Computed values

Task: estimate the r2SCAN result for LiNi4Co4Ga3O16 (#115).
Answer: volume 9 Å³ per atom

Q: What does r2SCAN give for Mg2CdS3 (#139)?
A: The volume is 19 Å³ per atom.

Task: estimate the r2SCAN result for YAlC (#63).
Answer: volume 18 Å³ per atom

Task: estimate the r2SCAN result for TlAl2S3 (#164).
Answer: volume 23 Å³ per atom

Q: What does r2SCAN give for Ba4CuNiTi2O12 (#12)?
A: The volume is 13 Å³ per atom.

Q: What does r2SCAN+rVV10 give for Ba2TeSe (#166)?
A: The volume is 39 Å³ per atom.

In experiments on Pb2YSbO6 (C2/c), the volume is 14.33 Å³/atom (300 K, diffraction).
Task: estimate the r2SCAN result for Pb2YSbO6 (P2/c).
Answer: volume 14 Å³ per atom

Q: What does vdW-DF3-opt2 give for Tl2Ge7S8 (#14)?
A: The volume is 23 Å³ per atom.

Q: What does r2SCAN give for Mo2Be3Si (#212)?
A: The volume is 11 Å³ per atom.

Task: estimate the r2SCAN result for CsCl-type lithium auride (#221).
Answer: volume 15 Å³ per atom

Task: estimate the r2SCAN result for MgFeIr2 (#225).
Answer: volume 14 Å³ per atom

Q: What does PBEsol give for Ta11Ru6Hg2 (#139)?
A: The volume is 17 Å³ per atom.

Task: estimate the r2SCAN result for Cs2PbS3 (#12).
Answer: volume 38 Å³ per atom

Task: estimate the r2SCAN+rVV10 result for BiTeSe (#12).
Answer: volume 33 Å³ per atom

Task: estimate the HSE06 result for SrTh3CN3 (I4/mmm).
Answer: volume 18 Å³ per atom

Q: What does r2SCAN give for La2AlRhO6 (#14)?
A: The volume is 12 Å³ per atom.